Ta-W-Ag compound TaW<sub>3</sub>Ag (Cm, no. 8) by PBEsol -> formation energy from the elements 0.29 eV atom⁻¹
W-Mo-Cu-Al compound WMoCuAl<sub>5</sub> (P4/mmm, no. 123), neutral Al antisite on the Cu site (Al<sub>Cu</sub>), 32-atom supercell by LDA (remark: doubtful) -> density of states N(E) averaged over approximately E<sub>F</sub> ± 0.4 eV 0.250 states/eV per atom
NbSe2 (P63/mmc), sheet, 1 layer by PBE+D3(BJ) -> formation energy from the elements -0.70 eV atom⁻¹
Mn-Sn-Bi compound Mn<sub>6</sub>SnBi (P-6m2, no. 187), neutral Mn vacancy (V<sub>Mn</sub>) (12-fold site), 24-site supercell, all Δμ = 0 relative to the elemental phases by PBE -> defect formation energy 0.54 eV
HfZrPt2Ge2 (P-4m2) by PBEsol -> formation energy referenced to the F-43m phases of ZrPtGe and HfPtGe -0.372 meV/atom
rutile GeO2 (P42/mnm), N substituting for O, 1 in 16 by r2SCAN -> total spin moment per cell 1 μ_B, highest spin magnetic moment among all atomic sites 0.666 μ_B
MgCdTe2 (P3m1), (11-20) surface, 9.3 Å film by LDA -> valence band maximum below the vacuum level 5.78 eV
Ga<sub>3</sub>AsSb<sub>2</sub> (P3m1, no. 156), Sb-site P (P<sub>Sb</sub>) (site 2 of 2), 1 in every 8 substituted by PBE (remark: doubtful: it includes the strain energy of another functional's geometry) -> substitution energy E<sub>sub</sub> -0.28 eV
K-Na-In-Al compound K<sub>3</sub>NaIn<sub>2</sub>Al<sub>2</sub> (P-4m2, no. 115) by PBEsol -> formation energy from the elements 0.11 eV atom⁻¹
D019 Mg<sub>0.25</sub>Cd<sub>0.75</sub>(0001) surface, film thickness 7.5 Å by PBEsol -> mean distance to the closest neighbouring atom 3.061 angstrom, vertical distance between the film's topmost and bottommost nuclei 5.277 angstrom, minimum nearest-neighbour distance 3.054 angstrom
EuGe2-type calcium disilicide, Si-site Al (Al<sub>Si</sub>), 1 in every 18 substituted by revPBE+D3(BJ) -> density of states N(E) averaged over approximately E<sub>F</sub> ± 0.4 eV 0.197 states/eV per atom
CsCl-type ruthenium monoaluminide by PET-MAD-S 1.6 (machine-learned potential) -> v<sub>L</sub> (polycrystal) 6.546 km s⁻¹, transverse elastic wave velocity in the polycrystal 3.666 km s⁻¹, θ<sub>D</sub> from the mean sound velocity 513.5 K
GeSb<sub>2</sub>Se<sub>2</sub>Te<sub>2</sub> (R-3m, no. 166) by PBEsol -> formation energy from the elements -0.06 eV atom⁻¹
WC-type tantalum mononitride(11-20) surface, film thickness 5.9 Å by PBEsol -> WF 4.43 eV; vs experimental value: TaN (phase not stated): work function = 4.3 eV (film, approximate, gate metal)
InGaNSb (R3m), (11-20) surface, 5.8 Å film by LDA (remark: doubtful) -> density of states N(E) averaged over approximately E<sub>F</sub> ± 0.2 eV 0.145 states/eV per atom
Ge (C2/m) by PBEsol -> average volume per atom 23.9 Å^3/atom; vs experimental value: Ge (Fd-3m): volume = 22.63 Å³/atom (298 K, diffraction)
lead cadmium telluride (PbCdTe<sub>2</sub>) (R3m, no. 160), free-standing 2D crystal, 3L by PBE0@PBE -> valence band maximum below the vacuum level 5.94 eV
CsKMnH6 (F-43m), (110) surface, 6.0 Å film by PBE -> highest spin magnetic moment among all atomic sites 2.837 μ_B
ordered CdS<sub>0.5</sub>Se<sub>0.5</sub> (P4/mmm, no. 123), neutral Se antisite on the S site (Se<sub>S</sub>), 32-site supercell, all Δμ = 0 relative to the elemental phases by PBEsol -> defect formation energy 0.11 eV
lithium tin nitride (Li<sub>2</sub>SnN<sub>2</sub>) (P-3m1, no. 164), (10-11)-oriented surface, film thickness 7.6 Å by PW91 -> electron affinity (EA) 2.71 eV
yttrium scandium indium nitride (YScInN<sub>3</sub>) (I4mm, no. 107), (110)-oriented surface, film thickness 7.0 Å by PBEsol -> electron affinity (EA) 2.85 eV
ordered GaTe<sub>0.25</sub>Se<sub>0.75</sub> (P2/m, no. 10), free-standing 2D crystal, 2L by PBE+D3(BJ) -> cleaving energy 0.29 J m⁻²
magnesium zinc oxide (Mg<sub>2</sub>Zn<sub>5</sub>O<sub>7</sub>) (R3m, no. 160), Mg-site Ag (Ag<sub>Mg</sub>) (site 2 of 2), 1 in every 6 substituted by PBEsol -> cell parameter a 3.236 angstrom, cell parameter along the c axis 55.33 angstrom, ⟨d<sub>NN</sub>⟩ (dopant site, 4-fold coordination) 2.191 angstrom, volume change per atom 1.226 %
Ta5VC6 (C2/m) by LDA -> formation energy from the elements -0.64 eV atom⁻¹